Simulation summary

Within GGA-PBEsol, lithium silver tantalum selenide (LiAg2TaSe4) (P-42m, tetragonal) is found to have a static dielectric constant of 5.3.
rutile-type palladium(II) fluoride (P4_2/mnm, tetragonal) (started as rutile) was studied in GGA-PBEsol, where its ΔHf equals -1.02 eV per atom. In experiments on PdF2 (P42/mnm), the formation enthalpy is -495 kJ/mol (at 298 K, by solution calorimetry).
Within vdW-DF-C09, LaO6PtSb (P312, trigonal) (remark: doubtful) is found to have a me* of 1.52 m_0.
Within HSEsol, FePdCu2 (I-4m2) is found to have a magnetic moment per atom of 0.87 μ_B/atom.
Within HSE06, Ru3Pt2NiAl2 (P4/mmm) (+3.6% shear strain between [001] and [110]) is found to have a mean density of states in a window of roughly ±0.2 eV centred on EF of 0.584 states/eV per atom.
gallium niobate (Pnc2, orthorhombic) was studied in DD-r2SCANH, where its calculated VBM–CBM gap equals 5.16 eV.
Within GGA-PBEsol, CCr2N3Zr2 (Imm2, orthorhombic) is found to have a ΔHf of -0.87 eV per atom.
Within TPSS, BiGe2O3 (C2/m, monoclinic) (remark: doubtful: it includes the strain energy of another functional's geometry) is found to have a ΔHf of -1.07 eV per atom.
Within LDA, copper(I) nitride (Pm-3m, cubic) is found to have a modulus of rigidity (Hill average) of 43.47 GPa, an E_Hill of 118.4 GPa, an elastic constant C11 of 301.5 GPa, an elastic constant C12 of 64.39 GPa, an elastic constant C44 of 18.75 GPa and a Poisson's ratio νH in the Hill approximation of 0.362.
Within WC, CaTiH6 (R-3m) (remark: doubtful: it relaxed to a cell whose proportions differ from the given one's by over 8%) is found to have a calculated VBM–CBM gap of 0.00 eV.
Within HSE06+D3, CClN (R3m, rhombohedral) is found to have an elastic constant C33 of 51.09 GPa, an elastic constant C44 of 1.56 GPa and a Poisson's ratio νH in the Hill approximation of 0.280.
BGaIn3Sb5 (R3m, rhombohedral) (-3% uniaxial strain along [0001]) was studied in r²SCAN, where its unit-cell parameter a equals 4.441 Å, its lattice constant c equals 52.90 Å, its density equals 5.700 g/cc, its mean nearest-neighbour (NN) spacing equals 2.616 Å, its min. In–1NN distance equals 2.757 Å and its longest In bond length in the first coordination shell equals 2.782 Å.
lanthanum ferrite (Pnma, orthorhombic) was studied in GGA-PBEsol, where its magnetic moment per atom equals 0.58 μ_B/atom. Experimentally, it has a saturation moment per atom of 0.0088 μB (orthorhombic perovskite, single crystal, in a saturating field, weak ferromagnetic moment of canted antiferromagnet, bulk).
At2Cd (I-42d, tetragonal) was studied in r²SCAN, where its ΔHf equals -0.84 eV per atom.
the Mn-Co-Tl compound MnCo2Tl3 (P4/mmm, tetragonal) was studied in PBEsol+DMFT, where its maximum PM-phase persistent d-shell moment equals 3.460 μB and its maximum equal-time d-shell moment equals 3.607 μB.
niobium (Fd-3m, cubic) was studied in SevenNet-l3i5 (machine-learned potential), where its longitudinal wave speed cL in a polycrystal equals 5.410 km s⁻¹, its polycrystalline transverse sound velocity equals 2.082 km s⁻¹ and its Debye temperature derived from elastic moduli equals 263.1 K. In experiments on Nb (Im-3m), the longitudinal speed of sound is 4.92 km/s (polycrystal, 293 K). In experiments on Nb (bcc, Im-3m), the transverse speed of sound is 2.039 km/s (polycrystal, textured, <110> along BD) and the Debye temperature is 276 K (calorimetric).
CsRb2MnO4 (I-42m) (at 1.5 GPa) was studied in LDA, where its magnetic moment per atom equals 0.25 μ_B/atom.
Cu2SeTe2Ti (Cmc2_1, orthorhombic) was studied in r²SCAN, where its volume per atom equals 21.8 Å^3/atom.
the Os-Mn-Al compound OsMn2Al3 (P4/mmm, tetragonal) was studied in PBEsol+DMFT, where its maximum PM-phase persistent d-shell moment equals 2.274 μB and its maximum equal-time d-shell moment equals 2.750 μB.
Within r²SCAN, tantalum niobium phosphide (TaNb5P6) (R3, rhombohedral) is found to have a ΔHf of -0.26 eV per atom.
Within MACE-MPA-0 (machine-learned potential), AsBO5Zn (P3_121, trigonal) is found to have a ΔHf of -1.67 eV per atom.
the Hf-Cr-Rh compound Hf2CrRh (P4/mmm, tetragonal) was studied in PET-OMat-S (machine-learned potential), where its ΔHf equals -0.44 eV per atom.
Within PET-OMat-S (machine-learned potential), ordered Hg0.5Zn0.5Se0.125S0.125Te0.75 (P1, triclinic) (+1.2% biaxial strain in the (001) plane) is found to have a volume per atom of 31.5 Å^3/atom.
strontium calcium gallium phosphide (Sr2CaGa2P4) (P1, triclinic) was studied in r²SCAN, where its volume per atom equals 24.1 Å^3/atom.